Formula, Space group, System, Method, Remark, Result, observed
LiMgPdSn-type VFeCoAl (110), -, thickness t = 8.0 Å, DFT-r2SCAN, doubtful, workfunction 4.78 eV, -
BiSbTe3, -, isolated sheet, DFT-HSE06, -, VBM depth below vacuum 5.57 eV, -
alpha-SnO, -, "Sn-site Sb, +0.5% equibiaxial strain parallel to (001), Sb doping level 25%", PBE+D3(BJ), -, density of states within about 0.4 eV of the Fermi energy 0.215 states/eV per atom, -
NiCu4, R-3m, -, MACE-MPA-0 (machine-learned potential), -, modulus of rigidity (Hill average) 55.01 GPa; VRH Young's modulus 146.2 GPa; C11 243.6 GPa; C12 105.0 GPa; C13 81.39 GPa; C33 259.7 GPa, -
VReB4, P-6m2, "(11-20) surface, 5.7 Å film", MACE-MPA-0 (machine-learned potential), -, γ_surf 2.76 J m-2, -
Zr3Te2S, R32, -, DFT-PBEsol, -, calculated band gap 0.00 eV, -
ordered In0.4Ga0.4Al0.2As, R3m, -, DFT-PBE, -, minimum optical phonon frequency ω_min at the Γ point (imaginary modes negative) 35.32 1/cm, -
Cd2Hg3ZnSe6, Cm, "Cl substituting for Se (next to 2 Hg and 2 Zn), 16.7% Cl", PBE+D3(BJ), -, calculated highest occupied to lowest unoccupied eigenvalue gap 0.000 eV, -
ordered Zr0.5Ti0.5O2 (100), C2/m, thickness t = 10.3 Å, MACE-MPA-0+D3(BJ) (machine-learned potential), -, γ_surf 1.27 J m-2, -
LaN3O6, R3m, "Sr substituting for La, 1 in 5", DFT-PBEsol, -, calculated maximum bandgap in the neighbourhood of the Fermi energy 2.130 eV; calculated highest occupied to lowest unoccupied eigenvalue gap 0.000 eV, -
A15 Mo3Os, Pm-3n, "neutral Os-on-Mo antisite, 32-atom cell", DFT-r2SCAN, -, density of states within about 0.4 eV of the Fermi energy 0.914 states/eV per atom, -
wurtzite ZnS, -, "Zn-site Cd, 1/18 substitution", DFT-r2SCAN, -, length of lattice vector a 3.824 angstrom; c-axis length 6.274 angstrom; average bond length at the dopant site (4 nearest neighbors) 2.505 angstrom; volume change per atom 1.522 %, -
rh-In2O3 (10-11), -, thickness t = 6.9 Å, DFT-PBE, -, E_vac − E_CBM 6.22 eV, In2O3 (Ia-3): electron affinity 4.5 eV
Nb4FeSi, P4/mcc, -, MACE-MPA-0 (machine-learned potential), -, volume per atom 16.3 Å^3/atom, -
2H-CuInO2, P63/mmc, "Cd substituting for In, 1 in 8", PET-OMat-S+D3(BJ) (machine-learned potential), -, ΔE_sub 1.69 eV, -
bcc Fe (001), -, thickness t = 9.9 Å, DFT-PBE, -, workfunction 3.88 eV, work function 4.67 eV ((001) face)
rock-salt MgSe, -, -, DFT-HSE06, -, calculated Eg (direct) 3.405 eV, "MgSe (zinc blende, F-43m): band gap 4.05 eV (300 K)"
Al12Ag3Au, Im-3m, -, MACE-MPA-0 (machine-learned potential), -, volume per atom 16.6 Å^3/atom, -
YNbO4 (001), P2/c, thickness t = 8.0 Å, DFT-PBE, -, VBM depth below vacuum 7.19 eV, -
MoSe3, P4/ncc, -, PBE+D3(BJ), -, crystal density 5.091 g/cc; mean NN distance 2.350 angstrom; length of lattice vector a 6.181 angstrom; c-axis length 11.37 angstrom; mean bond length at the Mo site for 5-fold coordination 2.418 angstrom, -
In2Ga2N2AsP, Pm, "N-site Si (site 2 of 4), 1/6 substitution", DFT-PBE, -, length of lattice vector a 6.346 angstrom; cell parameter along the b axis 11.43 angstrom; c-axis length 6.580 angstrom; average distance from the dopant atom to the nearest neighboring atom 2.367 angstrom; volume change per atom 4.752 %, -
orthorhombic MnP (001), -, thickness t = 5.8 Å, DFT-PBE, -, γ_surf 1.94 J m-2, -
beta′-MoO3, -, "O-site N (site 6 of 6), 1/24 substitution", DFT (LDA), doubtful: it includes the strain energy of another functional's geometry, ΔE_sub 4.52 eV, -
In3PSb2 (11-20), P3m1, thickness t = 6.8 Å, DFT-PBE, -, γ_surf 0.38 J m-2, -